| Formula | Space group | System | Functional | Remark | Result | experimental value |
|---|---|---|---|---|---|---|
| MgCu2-type Pt₂Sr | - | neutral vacant Sr site (VSr), 24 atoms per supercell | DFT (r2SCAN) | - | mean outward shift of the defect site's first shell of neighbours -0.045 Å; largest shift of a host atom 0.341 Å | - |
| Li₄O₄W | #87 | (101) slab, 5.8-Å-thick slab | DFT (PBEsol) | - | mean distance to the nearest neighbour 1.905 Å; distance between the film's outermost nuclei 4.877 Å; shortest distance between two atoms 1.868 Å | - |
| AgCuSn | #139 | (100) slab, 8.2-Å-thick slab | DFT (r2SCAN) | doubtful: it includes the strain energy of another functional's geometry | surface energy 0.83 J/m² | - |
| calcium magnesium silicide | #216 | - | DFT (PBE) | - | theoretical band gap 0.70 eV | CaMgSi (Pnma): band gap 0.26 eV (photoemission) |